Computed values

Calculations on Ca3InNSb2 (space group Immm) with revTPSS yield an electronic DOS in a window of about ±0.2 eV centered on the Fermi energy of 0.116 states/eV per atom.
With optB88-vdW, we obtain for TaZnAl2 (space group P4/mmm) (remark: doubtful: it includes the strain energy of another functional's geometry) a ΔEf of -0.15 eV per atom.
With PBEsol, we obtain for CuS2O7 (space group P-1) a ΔEf of -1.20 eV per atom.
Calculations on Ag3AuC4N4S4 (space group P1) with PET-OMAD-S (machine-learned potential) yield a ΔEf of 0.28 eV per atom.
Experimentally, ZnTe (F-43m) has a volume of 28.08 Å³/atom (diffraction). With HSE06, we obtain for ZnTe (space group R3m) a V/N of 29.0 A^3/atom.
When AgC2N3 (Pnma) is measured, a = 16.133, b = 3.612, c = 5.983 Å (diffraction, on the paper's own axes). Calculations on AgC2N3 (space group Pnma) (at 6 GPa) with r2SCAN yield a unit-cell edge length a of 15.96 Å, a unit-cell edge length b of 3.168 Å, a cell length c of 5.671 Å, a crystal density of 4.027 g/cm3, a mean distance to the closest neighbouring atom of 1.343 Å and a min. C–1NN distance of 1.169 Å.
With PBEsol, we obtain for MoIr3Co2 (space group C2/m) (remark: without LO-TO splitting) a highest phonon wavenumber at q = 0 (without LO–TO splitting) of 263 cm⁻¹.
With MACE-MPA-0 (machine-learned potential), we obtain for Co2Pt3Ni2 (space group Cm) a ΔEf of -0.04 eV per atom.
With HSE06, we obtain for In8Sb2AsP3 (space group Pm) a ΔEf of -0.05 eV per atom.
With BEEF-vdW, we obtain for WV2SnS8 (space group P2/m) (remark: doubtful: it relaxed to a cell whose proportions differ from the given one's by over 8%) a magnetic moment per atom of 0.17 Bohr magnetons per atom.
With MS0, we obtain for Ag2Cr2O7 (space group C2/m) (remark: doubtful) a CBM effective mass of 1.22 m0.
With rVV10, we obtain for FeNb2Se6 (space group C2/m) a Fe-site bond length averaged over the 4 nearest neighbours of 2.403 Å.
With r2SCAN, we obtain for ZrAgAl (space group P-62m) a unit-cell edge length a of 6.794 Å, a cell length c of 4.211 Å, a crystal density of 6.691 g/cm3 and a mean distance to the closest neighbouring atom of 2.712 Å.
Calculations on C12H12N2Te2 (space group P-1) (ε = +3% along [001], all other strain components zero) with HSE06+D3(BJ) yield a theoretical lowest direct band-gap energy E_dir of 2.154 eV and a reciprocal of the direction-averaged inverse hole effective mass of 1.389 m0.
Calculations on VMoNi8 (space group P4/m) (-1.6% uniaxial strain along [100]) with vdW-DF-C09 yield an electronic DOS in a window of about ±0.2 eV centered on the Fermi energy of 1.192 states/eV per atom.
With r2SCAN, we obtain for MnPt2Ni4 (space group C2/m) an electronic DOS in a window of about ±0.2 eV centered on the Fermi energy of 0.810 states/eV per atom, a spin polarization around the Fermi energy of -62.22 % and a largest single-site spin moment (m_max) of 3.958 μB.
With PET-OMAD-S (machine-learned potential), we obtain for HfZrN2 (space group C2/m) (under biaxial strain of +0.5% in the (001) plane) a total energy per atom referenced to zero strain of 0.819 meV per atom and a ⟨σ∥⟩ (tension positive) of 2.241 GPa.
As measured, AlGa2N3 (alloy, P63mc) has a band gap of 4.09 eV (film, photoluminescence peak). Calculations on AlGa2N3 (space group Cmc2_1) (uniaxially strained by -4.5% along [001]) with LDA yield a theoretical bandgap energy of 2.78 eV.
With MACE-MPA-0 (machine-learned potential), we obtain for CrCu3Te4 (space group P-43m) a B0 of 24 GPa.
Calculations on PdNiAu6 (space group I4/mmm) with EAM (force field) yield a B0 of 169 GPa.
Calculations on ScGaWO6 (space group P-31c) with r2SCAN yield a single-crystal elastic constant C33 of 223.5 GPa, a single-crystal elastic constant C44 of 90.86 GPa, a ν_VRH of 0.298, a polycrystalline longitudinal elastic wave velocity vl of 6.770 km/s, an isotropic aggregate VS of 3.630 km/s and a Debye temperature (elastic) of 539.3 K.
Calculations on Nb2Ru3Mo4 (space group P-3m1) with HSE06 yield a theoretical bandgap energy of 0.00 eV.
With PBEsol, we obtain for La2AsTe (space group P6_3/mmc) a ΔEf of -1.61 eV per atom.
Calculations on In2Cu3 (space group R-3m) with mBEEF (remark: doubtful: it includes the strain energy of another functional's geometry) yield a ΔEf of 0.23 eV per atom.